DFT results

formula  symmetry  case  theory  remark  result  measured
In$_{5}$PSb$_{4}$  #160  +1.5% biaxial strain in the (0001) plane  DFT (r2SCAN)  -  lowest zone-centre optic mode frequency (negative when imaginary) 27.19 cm⁻¹  -
Ti2BiSbAs2  Cm  -  HISS  -  average volume per atom 19.3 Å3/atom  -
Pt$_{2}$CuAl  #123  -  optB88-vdW  -  average volume per atom 14.3 Å3/atom  -
LiIn2AlCl6  Fm-3m  -  DFT (r2SCAN)  -  E$_{form}$ -1.50 eV per atom  -
Cs$_{2}$NaCdF$_{6}$  #225  +1.2% biaxial strain in the (001) plane  hybrid DFT (HSE06)  -  average volume per atom 18.4 Å3/atom  -
TeO$_{2}$  #5  -  hybrid DFT (HSE06)  doubtful: it relaxed to a cell whose proportions differ from the given one's by over 8%  average volume per atom 16.2 Å3/atom  TeO2 (P41212): volume 14.66 Å³/atom (diffraction)
BaAgGa3  I4mm  +1.6% biaxial strain in the (001) plane  r²SCAN+D3(BJ)  doubtful  strain energy E$_{s}$ 2.332 meV per atom  -
RbMgTlF$_{4}$  #107  -  HSE12  -  theoretical E$_{g}$^dir 5.709 eV  -
Sr2Ir3Rh  R-3m  -  vdW-DF-cx  -  average volume per atom 18.7 Å3/atom  -
InGaV$_{2}$O$_{8}$  #12  -  DFT (r2SCAN)  -  theoretical E$_{g}$^dir 3.623 eV  -
MgB$_{2}$C$_{2}$  #58  +1.8% shear strain between [010] and [001]  r²SCAN+D3(BJ)-ATM  -  static dielectric constant 11.9  -
PbO  #44  +1.6% biaxial strain in the (001) plane, other dimensions held  DFT (r2SCAN)  -  theoretical E$_{gap}$ 1.63 eV  unstrained PbO (α-PbO litharge, tetragonal, P4/nmm): band gap 1.92 eV
Ca2RuNiGe2  P-4m2  -  WC  -  near-Fermi-level density of states (DOS, window half-width ≈ 0.2 eV) 0.643 states/eV per atom  -
HgZn$_{4}$SSe$_{4}$  #160  -0.5% biaxial strain in the (10-10) plane  DFT (r2SCAN)  -  strain energy E$_{s}$ 0.396 meV per atom; mean in-plane stress σ$_{∥}$ (positive = tensile) -0.549 GPa  -
zinc-blende CoN  -  -4.5% uniaxial strain along [110], other dimensions held  hybrid DFT (HSE06)  -  near-Fermi-level density of states (DOS, window half-width ≈ 0.2 eV) 0.538 states/eV per atom; Fermi velocity averaged over the Fermi surface 6.130 10⁵ m/s; strain energy E$_{s}$ 17.32 meV per atom; σ (uniaxial, tension positive) -15.06 GPa  -
SrMgScPt$_{2}$  #22  -  mBEEF  -  average volume per atom 22.4 Å3/atom  -
Sr$_{3}$Hf$_{3}$Sb$_{2}$P$_{4}$  #2  -  DFT (PBEsol)  -  E$_{form}$ -1.04 eV per atom  -
CsYIn$_{2}$I$_{4}$Br$_{2}$  #1  -  DFT (r2SCAN)  without LO-TO splitting  highest optical phonon frequency at Γ 176 cm⁻¹  -
Sn$_{6}$SSe$_{4}$Te  #156  -  DFT (PBEsol)  without LO-TO splitting  highest optical phonon frequency at Γ 201 cm⁻¹  -
Ag$_{2}$HgGeTe$_{4}$  #121  -  r²SCAN+SOC  -  average volume per atom 32.2 Å3/atom  -
Zr2As  I4/mmm  on the lattice of Ti2As  MS2  -  near-Fermi-level density of states (DOS, window half-width ≈ 0.2 eV) 0.466 states/eV per atom  -
Zr$_{2}$HfNbSe$_{8}$  #12  -1% biaxial strain in the (100) plane  DFT (LDA)  -  near-Fermi-level density of states (DOS, window half-width ≈ 0.4 eV) 0.360 states/eV per atom  -
ScAgCuAl  #216  -  PET-MAD-S 1.6 (machine-learned potential)  -  aggregate compressional wave velocity V$_{P}$ 4.811 km/s; polycrystalline transverse sound velocity 2.490 km/s; elastic-constant Debye temperature T$_{D}$ 327.4 K  -
CsSrF$_{3}$  #167  -  DD-r²SCANH+SOC  -  theoretical E$_{g}$^dir 11.78 eV  -
ZnY4Se7  Cm  -  DFT (r2SCAN)  -  effective mass of electrons 0.57 m0  -
PtCu2Al  I-4m2  -  DFT (PBEsol)  -  elastic-constant Debye temperature T$_{D}$ 323.5 K  -
Rh2In3  P-3m1  -2.4% uniaxial strain along [0001], other dimensions held  SCAN  -  near-Fermi-level density of states (DOS, window half-width ≈ 0.2 eV) 0.625 states/eV per atom  -
MgLa$_{2}$SiO$_{6}$  #148  on the lattice of MgY2SiO6  r²SCAN50+SOC  -  theoretical E$_{g}$^dir 8.605 eV  -
Sn$_{3}$GeSe$_{4}$  #6  -  hybrid DFT (HSE06)  -  theoretical E$_{g}$^dir 1.441 eV  -
NbNiCd  #216  -  DFT (PBEsol)  -  lowest zone-centre optic mode frequency (negative when imaginary) 183.2 cm⁻¹  -
Ga$_{3}$AlNP$_{3}$  #25  -  PET-MAD-S 1.6 (machine-learned potential)  -  elastic-constant Debye temperature T$_{D}$ 495.1 K  -
AlPSiS  P3m1  -  r²SCAN+D3(BJ)  -  E$_{form}$ -0.62 eV per atom  -